DFT results

formula & symmetry & system & method & remark & result & measured \\
\hline
monoclinic Cu₃Ni₂ & No. 12 & - & HSE & - & calculated bandgap energy 0.0 eV & - \\
orthorhombic Ag₂Au & No. 63 & on the lattice of Ag2In & r2SCAN+rVV10 & - & calculated bandgap energy 0.0 eV & - \\
monoclinic Br & No. 14 & - & optB88-vdW & - & volume per atom 31 Å^3/atom & Br (Cmce): volume = 31.89 Å³/atom (5 K, diffraction) \\
Sr2CaGaN3 & P4/mmm & +1.8% shear strain between [110] and [001] & SOGGA & without LO-TO splitting & highest phonon wavenumber at q = 0 (without LO–TO splitting) 806 1/cm & - \\
monoclinic Hg₄Mg₂SeTe₅ & No. 8 & - & GGA-PBEsol & - & bulk modulus K 41 GPa & - \\
MnNiO2 & Cmmm & at 8 GPa & MN15-L & doubtful & net magnetization 0.8 Bohr magnetons per atom & - \\
monoclinic La₂Rh₂Ag & No. 10 & +2.4% biaxial strain in the (001) plane & r²SCAN & without LO-TO splitting & highest phonon wavenumber at q = 0 (without LO–TO splitting) 167 1/cm & - \\
tetragonal Sn₄GeTe₅ & No. 79 & - & WC & doubtful: it includes the strain energy of another functional's geometry & formation energy -0.3 eV per atom & - \\
rhombohedral Al₂SeS & No. 160 & on the lattice of In2SeS & HSE & - & calculated Eg^dir 0.907 eV & - \\
orthorhombic Ba₄Pt₂ZnCuSb₄ & No. 44 & - & r2SCAN+SOC & - & calculated bandgap energy 0.0 eV & - \\
Cs2Pb2BrCl5 & Cm & - & HSE & - & volumetric mass density 4.331 g/cc; average nearest-neighbor distance 3.027 angstrom; a 14.93 angstrom; b 4.407 angstrom; c 10.93 angstrom; angle between the a and c axes of the conventional cell 90.39 degrees & - \\
tetragonal SnSi₃O₈ & No. 81 & - & HSE & doubtful & hole effective mass mh* harmonically averaged over directions 4.234 m₀ & - \\
tetragonal Ga₂AlP₂Bi & No. 119 & on the lattice of Ga2AlP2Sb & r2SCAN0 & - & calculated bandgap energy 1.5 eV & - \\
tetragonal Ni₅PTe₂ & No. 139 & on the lattice of Ni5AsTe2 & r2SCAN+rVV10 & - & density of states within about 0.2 eV of the Fermi energy 0.642 states/eV per atom & - \\
tetragonal Hg₂Zn₂SeTe₃ & No. 115 & - & r²SCAN & - & formation energy -0.4 eV per atom & - \\
monoclinic Ti₁₀CdIn & No. 12 & - & HSE & - & calculated bandgap energy 0.0 eV & - \\
cubic VCoSi & No. 216 & - & EV93 & doubtful & hole effective mass mh* harmonically averaged over directions 0.727 m₀ & - \\
trigonal Zr₃NbAl₂C₂ & No. 156 & - & GGA-PBEsol & without LO-TO splitting & highest phonon wavenumber at q = 0 (without LO–TO splitting) 600 1/cm & - \\
2H-SnS₂ & - & +4.5% shear strain between [11-20] and [1-100] & rev-vdW-DF2 & - & total energy per atom referenced to zero strain 6.483 meV per atom; shear stress 1.998 GPa & - \\
LiAuSn & P63/mmc & - & GGA-PBEsol & - & resistivity ρ at 300 K 17 micro-ohm cm & - \\
HfNb2Al & P4/mmm & - & WC & - & volume per atom 18 Å^3/atom & - \\
triclinic Cs₃KLi₄O₄ & No. 1 & - & r²SCAN & without LO-TO splitting & highest phonon wavenumber at q = 0 (without LO–TO splitting) 831 1/cm & - \\
monoclinic CdHg₂S₃ & No. 9 & - & Stillinger-Weber (force field) & - & lowest ω_opt(Γ) (< 0 if imaginary) 63.82 1/cm & - \\
tetragonal LaIr₅Al₂ & No. 139 & on the lattice of LaPt5Al2 & GGA-PBEsol & without LO-TO splitting & highest phonon wavenumber at q = 0 (without LO–TO splitting) 339 1/cm & - \\